First-principles data

At the r2SCAN level, IrTaY in Imma, no. 74 shows a volume of 19.7 Å³/atom.
At the r2SCAN level, NiRh4V3 in Pmma, no. 51 shows a volume of 13.1 Å³/atom.
According to r2SCAN, AlIn2Zr in I-4m2, no. 119 has a volume of 20.8 Å³/atom.
At the r2SCAN+rVV10 level, C11H11ClN2O3 in P-1 shows a volume of 9.4 Å³/atom.
At the r2SCAN+rVV10 level, C14H18O10S2 in P-1, no. 2 shows a volume of 9.8 Å³/atom. In experiments on it, the volume is 10.56 Å³/atom (296 K, diffraction).
According to r2SCAN, Tl3Tm5 in P63/mcm, no. 193 has a volume of 27.5 Å³/atom.
At the r2SCAN+rVV10 level, NaCl-type IRb shows a volume of 48.7 Å³/atom. Experiment gives it a volume of 49.47 Å³/atom (diffraction).
At the r2SCAN level, Ca2FN2 in C2/c, no. 15 shows a volume of 14.8 Å³/atom.
At the r2SCAN level, scheelite-type O4SmV shows a volume of 12.4 Å³/atom. Experiment gives O4SmV (I41/amd) a volume of 13.89 Å³/atom (diffraction).
According to r2SCAN, F6NpZn in Fm-3m, no. 225 has a volume of 18.3 Å³/atom.
According to r2SCAN, Au2GaY3 in P4/mmm, no. 123 has a volume of 23.0 Å³/atom.
At the r2SCAN+U level, Cu2IrK2O6 in R-3m, no. 166 shows a volume of 14.2 Å³/atom.
At the r2SCAN level, CoGa5Tm in P4/mmm, no. 123 shows a volume of 16.5 Å³/atom.
At the r2SCAN level, LiInSiF6 in P312 shows a volume of 14.4 Å³/atom.
According to r2SCAN, ReSiTa in Ima2, no. 46 has a volume of 14.9 Å³/atom.
According to r2SCAN+rVV10, LaGeSe3 in P21/c has a volume of 26.6 Å³/atom.